DFT results

K₂BeSiS₄ in C2/c by r²SCAN → density 2.24 g/cm³, energy above competing phases 26 meV/atom, cohesive energy 4.01 eV/atom
ZrSi2-type hafnium disilicide by OFR2 → net magnetic moment 0.0 μB per atom
thenardite-type cadmium orthosilicate by HSE06 → calculated band gap 3.2 eV
Rh₂Ir₂Si₃As in P2₁/c, (100) face by r²SCAN → surface energy 1.0 J/m²
Zr₂Mo₃C₅ in P6̄m2, ion: Cu, by: interstitial, directions: 1 by r²SCAN (on a learned potential's structures, which DFT didn't relax again where its forces were small, with any size correction from that potential's own relaxations) → migration barrier for interstitial Cu along the easiest path 3.12 eV
Pb2YNbO6 in C2/c by G0W0 with spin-orbit coupling → calculated band gap 3.6 eV
HfZr₂Si in P4₂/n, (211) face by r²SCAN → surface energy 2.0 J/m²
Na₃Pr₂YO₆ in C2/c by r²SCAN+rVV10 → electrons' distance to the next band at their edge 0.00 eV, holes' least distance to the next band, among the states near their edge 0.00 eV, hole mass in the lightest direction 5.77 mₑ, hole mass in the heaviest direction 17.62 mₑ, distance from the holes' edge to the other spin's 0.00 eV, holes' distance to the next band at their edge 0.03 eV
FeAlGe in I4mm, neutral iron vacancy defect (Vac_Fe) by r²SCAN → change of the net moment by a vacancy 1.75 μB
RhCu₁₂Ga₃ in Pmm2 by r²SCAN → volume 12 Å³ per atom
CaHf₈Zr₁₂Nb₆N₂₇ in Fm3̄m, neutral nitrogen vacancy defect (Vac_N) by PBEsol → change of the net moment by a vacancy 0.00 μB
Lu₂BeO₄ in Pnma by HSE06 → calculated band gap 5.6 eV
ThRu2P2 in Pnma by r²SCAN+rVV10 → shear modulus 120 GPa, Young's modulus 302 GPa
breithauptite (nickel antimonide) in P6₃/mmc by r²SCAN → spin polarisation of the current, negative for the minority spin 0.00 %, lowest plasma frequency of any direction 6.26 eV, highest plasma frequency of any direction 6.56 eV, resistivity times mean free path 10.1 10⁻¹⁶ Ω m², resistivity times mean free path, along the best axis 9.9 10⁻¹⁶ Ω m², resistivity times mean free path, along the worst axis 10.4 10⁻¹⁶ Ω m²
Cs6AlSb3 in P21/m by r²SCAN+rVV10 → energy of the cheapest swap of two unlike atoms 2.01 eV
Ge₉Se₂ in P3̄m1 by r²SCAN+rVV10 → formation energy 0.0 eV per atom
Ni5O8 in R-3m, neutral Ni vacancy by r²SCAN+U → change of the net moment by a vacancy 0.00 μB
Sr7PbO8 in Fm-3m by r²SCAN+rVV10 → bulk modulus 98 GPa
antiperovskite Ni₃ZnN, (310) face, spin-unpolarized by PBEsol → surface energy 1.9 J/m²
RbKHfO₂(O₂) in P2₁/c by HSE06 → calculated band gap 5.4 eV
V₃Co₄Be₇Si in Fm3̄m, (311) face by r²SCAN → surface energy 2.8 J/m²
Co₃Si in P6₃/mmc by r²SCAN → shear modulus 78 GPa, Young's modulus 209 GPa
Cs₂CdO₂ in I4/mmm by r²SCAN+rVV10 → formation energy -1.2 eV per atom
VAsO₄ in Cmcm by HSE06 → calculated band gap 3.2 eV
gadolinium pyrosilicate (Gd₂Si₂O₇) in C2/m by r²SCANh → formation energy -3.5 eV per atom
tricalcium silicate (Ca₃SiO₅) in P4/ncc by r²SCAN → formation energy -3.3 eV per atom [experiment: Ca3SiO5 (phase not stated): formation enthalpy = -2929.2 kJ/mol, or -3.3732 eV/atom (single crystal, 298 K)]
rock salt titanium carbide by r²SCAN, for its lowest face → surface energy 1.78 J/m², work function 4.61 eV [experiment: work function = 3.35 eV (apparent (Richardson) work function, thermionic emission)]
Ti₂Mo₄ZnGeC₄ in P6̄m2, (0001) face by the study of adsorption in HSE06 (starting from r²SCAN's structures) → adsorption energy of H by HSE06 -0.94 eV
Hf₃FeSi₃ in Cmcm by r²SCAN → calculated band gap 0.0 eV
BaSrNi2O6 in P-6m2 by r²SCAN+rVV10 → volume 12 Å³ per atom
ordered Cd₀.₅Zn₀.₅Ga₂Se₂S₂ in P4̄2m by r²SCAN → bulk modulus 46 GPa
vanadium pentoxide (V₂O₅) in I4/m by r²SCAN+D4 → formation energy -2.5 eV per atom [experiment: V2O5 (Pmmn): formation enthalpy = -1551 kJ/mol, or -2.296 eV/atom (powder, 298 K, standard enthalpy quoted from the CRC Handbook)]